With GGA-PBEsol, we obtain for Mn3CuAl4 in Pmmm (-2.4% biaxial strain in the (001) plane) a N(E) within ~0.2 eV of E_F of 0.786 states/eV per atom, a spin polarization near the Fermi level of -53.09 %, a maximum local spin moment of 1.876 μ_B, a strain energy of 17.26 meV atom⁻¹ and a ⟨σ_∥⟩ (tension positive) of -9.611 GPa.
With HSE, we obtain for potassium hexafluorouranate(IV) in P-62m, #189 a maximum local spin moment of 1.699 μ_B.
With GAM, we obtain for Cd6SSe4Te in Cm, #8 (at 4.5 GPa) a N(E) within ~0.4 eV of E_F of 0.167 states/eV per atom.
Calculations on Al3SiCP2N in P1, #1 with MACE-MPA-0 (machine-learned potential) yield a polycrystalline longitudinal sound velocity of 8.069 km/s, a polycrystalline shear wave velocity of 4.347 km/s and a Debye temperature from elastic wave velocities of 586.0 K.
Calculations on α-O in C2/m (at 1.5 GPa) with HSE06+D3 yield an electron band mass of 1.75 m_0.
With vdW-DF3-opt2, we obtain for W3Co2Al3 in P-62m, #189 a N(E) within ~0.2 eV of E_F of 0.665 states/eV per atom.
Experiment gives MgAl2O4 (Fd-3m) a volume of 9.42 Å³/atom (diffraction). With rigid-ion Morse (force field), we obtain for magnesium aluminate spinel an atomic volume of 9 Å³ per atom.
When ZnS (sphalerite, F-43m) at ambient pressure is measured, the band gap is 3.6 eV. Calculations on zinc sulfide in P63mc, #186 (at 10 GPa) with GGA-PBEsol yield a computed band-gap energy of 2.6 eV.